Calculated properties

| Formula | Space group | Case | Method | Mean atomic volume [Å³ per atom] | observed |
|---|---|---|---|---|---|
| Mg₁₄Si₅O₂₄ | Pbam, orthorhombic | - | AM05 | 10.0 | volume = 9.72 Å³/atom (diffraction) |
| LaZn₂GaAl | Imm2, orthorhombic | under an applied pressure of 4 GPa | PBEsol | 18.3 | - |
| tetragonal TiIr | - | -2.4% [001] uniaxial strain | HSE06 | 14.6 | unstrained TiIr (P4/mmm): volume = 14.74 Å³/atom (diffraction) |
| LaPt2Ge2 | P4/nmm | - | r2SCAN | 19.5 | - |
| MoWAl₂Co₄ | Amm2, orthorhombic | - | MACE-MPA-0 (machine-learned potential) | 12.5 | - |
| Co₃AlCu₃ | Imm2, orthorhombic | - | EAM (force field) | 12.2 | - |
| Rh₄NiAg₅ | P3m1, trigonal | - | PET-OMat-S (machine-learned potential) | 15.6 | - |
| La2Co2Ga | R-3m | - | HSE06 | 26.6 | - |